Mg2SiS4 (I-42m) by r²SCANh -> atomic volume 23 Å^3/atom
Sr3Cd2As4 (C2/m) by DFT (r2SCAN) -> atomic volume 27 Å^3/atom
WK2O4 (Fd-3m) by DFT (r2SCAN) -> atomic volume 18 Å^3/atom; vs expt.: WK2O4 (C2/m): volume = 18.36 Å³/atom (diffraction)
Nb3Pm2O10 (I4/mmm) by DFT (r2SCAN) -> atomic volume 12 Å^3/atom
CrMn2O6 (P4_2/mnm) by DFT-PBE -> atomic volume 9 Å^3/atom
InRhLi2 (Pmmm) by r²SCAN+rVV10 -> atomic volume 15 Å^3/atom
FeTiP (P-62m) by DFT (r2SCAN) -> atomic volume 12 Å^3/atom
Ca3TeO6 (R3) by DFT (r2SCAN) -> atomic volume 13 Å^3/atom
RuB2 (Pmmn) by r²SCAN+rVV10 -> atomic volume 9 Å^3/atom; vs expt.: volume = 8.97 Å³/atom (diffraction)
Zr6RuSn2 (P-62m) by DFT (r2SCAN) -> atomic volume 22 Å^3/atom
NbTeICl2 (P2/c) by r²SCAN+D4 -> atomic volume 32 Å^3/atom
RhLa2O4 (Cmce) by DFT (r2SCAN) -> atomic volume 15 Å^3/atom
NbTeSe (P3m1) by r²SCAN+D4 -> atomic volume 25 Å^3/atom
BiAgK2 (P6_3/mmc) by r²SCAN+rVV10 -> atomic volume 34 Å^3/atom; vs expt.: BiAgK2 (C2221): volume = 35.01 Å³/atom (diffraction)
SnZr2BaS6 (Pmn2_1) by DFT (r2SCAN) -> atomic volume 24 Å^3/atom
AlNiZrLi (F-43m) by DFT-PBE -> atomic volume 15 Å^3/atom
BiSnTi6 (Pm-3), spin-unpolarized by DFT-PBE -> atomic volume 18 Å^3/atom
Zn2Li3PN4 (I-42m) by DFT (r2SCAN) -> atomic volume 9 Å^3/atom
AlGd2 (Pnma) by DFT (r2SCAN) -> atomic volume 27 Å^3/atom
FeRhSb4 (P2/m) by DFT (r2SCAN) -> atomic volume 22 Å^3/atom
Hg2O (C2221) by r²SCAN+rVV10 -> atomic volume 19 Å^3/atom
NbTlOBr4 (P4) by r²SCAN+rVV10 -> atomic volume 29 Å^3/atom
MoO (P42/mmc) by r²SCAN+U -> atomic volume 14 Å^3/atom
Pt2IrNi4Nb3 (C2/m) by DFT (r2SCAN) -> atomic volume 14 Å^3/atom